Simulation summary

crystal & space group & system & functional & remark & calculated band gap [eV] & experimental value \\
\hline
Al1 N3 Nb1 Zr1 & #107 & using the NbZrCrN$_{3}$ cell parameters & HSE06 hybrid DFT & - & 0.0 & - \\
C2 Si1 Zr1 & #186 & under uniaxial strain of -2.25% in the [0001] direction, other dimensions fixed & HSE06@PBE & - & 1.6 & - \\
Pb8S2Se3Te3 & Pmm2 & - & HSE06@PBE & - & 0.8 & - \\
Cl6 Sb1 Tl3 & #225 & at 3 gigapascals & DFT (PBE) & - & 0.6 & - \\
Fe2 Mn1 Ni5 Pd4 & #25 & biaxial ε$_{∥}$ = -2%, (001) plane & DFT-LDA & - & 0.0 & - \\
Al2 Ba1 Hf1 O6 & #155 & - & HSE06@PBE & - & 5.1 & - \\
ZrCl4 & P2/c & on the lattice of SnCl4 & PBE0 & - & 5.6 & - \\
Ge1 O2 Sn1 & #129 & - & PBE0@PBE & - & 1.5 & - \\
MgO & R-3m & +1% biaxial strain in the (0001) plane & rSCAN & - & 4.7 & unstrained MgO (Fm-3m): band gap 7.7 eV (direct, optical) \\
LaInO3 & P3m1 & - & HSE06 hybrid DFT & - & 3.1 & - \\
Ca1 H4 O4 Zn1 & - & freestanding sheet, biaxial in-plane strain ε = +1% & DFT (PBE) & - & 2.9 & - \\
Ba2 Hf1 O6 Pb1 & #123 & under uniaxial strain of +2.4% in the [001] direction & HSE06 hybrid DFT & - & 1.3 & - \\
As3 In4 N1 & #38 & using the In$_{4}$NP$_{3}$ cell parameters & DFT-LDA & - & 0.0 & - \\
hafnium lead carbide MAX phase & - & - & DFT (PBE) & - & 0.0 & - \\
Au1 Hg3 O2 & #51 & using the TlHg$_{3}$O$_{2}$ cell parameters & PBE+D3(BJ) & - & 0.0 & - \\
S1 Se3 Sn2 & #156 & biaxial ε$_{∥}$ = +2%, (0001) plane & PBE+D3(BJ) & doubtful & 0.4 & - \\
Cd1 Pb1 S2 & #123 & at 3 gigapascals & DFT (PBE) & - & 0.0 & - \\
Ge1 N8 Si4 Zr1 & #82 & - & PBE0 & - & 4.4 & - \\
Al1 B3 N4 & #187 & at 4 gigapascals & rev-vdW-DF2 & - & 0.0 & - \\
SrH4O3 & Pmc21 & - & r2SCAN+D4 & - & 5.0 & - \\
Al1 As4 B3 & #38 & - & r2SCAN meta-GGA & - & 0.6 & - \\
Cu2O & Pn-3m & +0.75% uniaxial strain along [001] & r2SCAN meta-GGA & - & 0.7 & unstrained Cu2O (cuprite, Pn-3m): band gap 2.2 eV \\
MgAgCu & Imma & - & DFT (PBE) & doubtful: the cell isn't fully relaxed & 0.0 & - \\
cubic potassium niobate & - & under uniaxial strain of -2.4% in the [111] direction & GW (G₀W₀@PBE) & - & 2.4 & - \\
ReRh & P4/mmm & -1% uniaxial strain along [110] & DFT-LDA & - & 0.0 & - \\
Li4AuCuSb2 & R3m & +3% biaxial strain in the (0001) plane, other dimensions held & DFT (PBEsol) & - & 0.0 & - \\
B1 N1 Ni1 P1 & #187 & biaxial ε$_{∥}$ = -1.2%, (0001) plane & rev-vdW-DF2 & - & 0.0 & - \\
SbAlPAs & Pmm2 & - & DFT (PBE) & - & 0.0 & - \\
monoclinic sodium nickel oxide & - & - & LDA+U & not the ground state & 0.7 & - \\
epsilon-iron monosilicide & #198 & biaxial ε$_{∥}$ = +1.6%, (001) plane & DFT-LDA & doubtful: the gap is so narrow that the bands may be crossed or inverted & 0.1 & unstrained FeSi (cubic, P213): band gap 0.06 eV (single crystal, electrical resistivity) \\
Cd1 Mg1 Te2 & #156 & biaxial ε$_{∥}$ = -1.6%, (0001) plane & HSE06@PBE & - & 2.1 & - \\
orthorhombic perovskite BTO & - & - & GW (G₀W₀@PBEsol) & - & 4.1 & BaTiO3 (tetragonal, P4mm): band gap 3.3 eV \\